{"compound": "ordered Ta₀.₅Nb₀.₅N", "space_group": "Amm2, #38", "method": "MACE-MPA-0 (machine-learned potential)", "incompressibility [GPa]": 343}
{"compound": "face-centered cubic nickel", "method": "PBEsol", "incompressibility [GPa]": 227, "measured": "bulk modulus 186 GPa (fcc)"}
{"compound": "Mg2Co3O5", "space_group": "Imm2", "method": "rigid-ion Morse (force field)", "incompressibility [GPa]": 120}
{"compound": "cubic perovskite rubidium magnesium fluoride", "space_group": "Pm3̄m, #221", "method": "r2SCAN", "incompressibility [GPa]": 79}
{"compound": "ordered Si₀.₅Ge₀.₅", "space_group": "P3̄m1, #164", "method": "PET-OMAD-S (machine-learned potential)", "incompressibility [GPa]": 76}
{"compound": "MgO₆Sc₂Si", "space_group": "P6̄m2, #187", "method": "PBE", "incompressibility [GPa]": 157}
{"compound": "ordered Mg₀.₇₅Zn₀.₂₅O", "space_group": "R3̄m, #166", "method": "LDA", "incompressibility [GPa]": 185}
{"compound": "magnesium tin nitride (MgSnN₂)", "space_group": "P3m1, #156", "method": "LDA", "incompressibility [GPa]": 127}
{"compound": "B2 AuZn", "space_group": "Pm3̄m, #221", "method": "PET-OMAD-S (machine-learned potential)", "incompressibility [GPa]": 130, "measured": "bulk modulus 131.5 GPa (single crystal, from measured elastic constants)"}
{"compound": "L12 CoNi₃", "space_group": "Pm3̄m, #221", "method": "PBEsol", "incompressibility [GPa]": 228}
{"compound": "SrMnSO2", "space_group": "P4/mmm", "method": "PET-OMat-S (machine-learned potential)", "remark": "not the ground state", "incompressibility [GPa]": 78}
{"compound": "MgCd3Mn4O8", "space_group": "P3m1", "method": "CHGNet 0.3.0 (machine-learned potential)", "remark": "not the ground state", "incompressibility [GPa]": 74}